paraelectric SbSI in Pnma, Te substituting for I, 1 in 8
functional: DFT (LDA)
calculated widest gap near the Fermi level: 0.991 eV
calculated gap between filled and empty levels: 0.000 eV
expt.: undoped SbSI (paraelectric orthorhombic Pnma): band gap = 1.89 eV (single crystal, 300 K, optical absorption spectroscopy)

K2TaSbO6 in P4/mmm
functional: DFT-PBE
lattice constant a: 4.028 Å
lattice constant c: 8.022 Å
density: 6.083 g/cm³
mean distance to the nearest neighbour: 2.175 Å
mean distance from Ta to its 6 nearest neighbours: 2.010 Å

ScTaGa2As2 in F222
functional: PET-OMat-S (machine-learned potential)
formation energy: -0.4 eV/atom

BiTeCl in P63mc, two-dimensional (2D) nanosheet, 4L
functional: DFT-HSE06
remark: doubtful: the step to a band edge, which was taken from another method's bands, may not hold here
calculated band gap: 0.0 eV
expt.: BiTeCl (P63mc): band gap = 0.77 eV (an absorption edge that doping may raise slightly, at 5 K, by infrared transmission, on thin flakes)

AgCuIn2S4 in I-4, (100)-oriented surface, 14.0 Å thick
functional: DFT-PBEsol
mean distance to the nearest neighbour: 2.327 Å
distance between the film's outermost nuclei: 14.29 Å
shortest distance between two atoms: 2.099 Å

PtSn4 in Ccce, (001)-oriented surface, 9.6 Å thick
functional: DFT-PBEsol
density of states within about 0.2 eV of the Fermi level: 0.552 states/eV per atom

TiCuAl4 in Cmmm, Ti_Al^× defect (site 5 of 5), 24-site supercell
functional: DFT-r2SCAN
density of states within about 0.4 eV of the Fermi level: 0.462 states/eV per atom

diamond cubic Si, V_Si^× defect, 32-atom host supercell, chemical potentials taken from the elemental phases
functional: EDIP (force field)
formation energy: 3.2 eV
expt.: Si (Fd-3m): vacancy formation energy = 4 eV (high-purity bulk, annealed in hydrogen)

HfTiO4 in C2/m, (001) surface, 21.7 Å film
functional: DFT-PBEsol
electron affinity: 4.0 eV

ordered Al0.75Ga0.25As0.5Sb0.5 in P3m1
functional: DFT-r2SCAN
volume: 26 Å³/atom

TiGe2O6 in C2, (001) surface, 17.3 Å film
functional: DFT (LDA)
electron affinity: 4.7 eV

CdHfO3 in R3c
functional: DFT (LDA)
volume: 12 Å³/atom

ordered WNbSe0.5S1.5Te2 in P3m1
functional: r²SCAN+rVV10+SOC
remark: doubtful: it includes the strain energy of another functional's geometry
energy of mixing from WNbS2Te2 and WNbSe2Te2 in the P3m1 structure: 6.853 meV/atom

Cd2Al3CrS8 in R-3m, V_S^× defect (next to 3 Al and 1 Cd), 28-atom host supercell, chemical potentials taken from the elemental phases
functional: DFT-r2SCAN
formation energy: 3.4 eV

ordered W0.5Mo0.5Te2 in P-3m1, Mo_i^× defect, 36-atom host supercell, chemical potentials taken from the elemental phases
functional: MACE-MPA-0 (machine-learned potential)
remark: doubtful: it includes the strain energy of another functional's geometry
formation energy: 3.0 eV

ordered Mg0.5Zn0.5Te in R3m, (11-20)-oriented surface, 8.8 Å thick
functional: DFT-r2SCAN
calculated smallest direct gap: 2.610 eV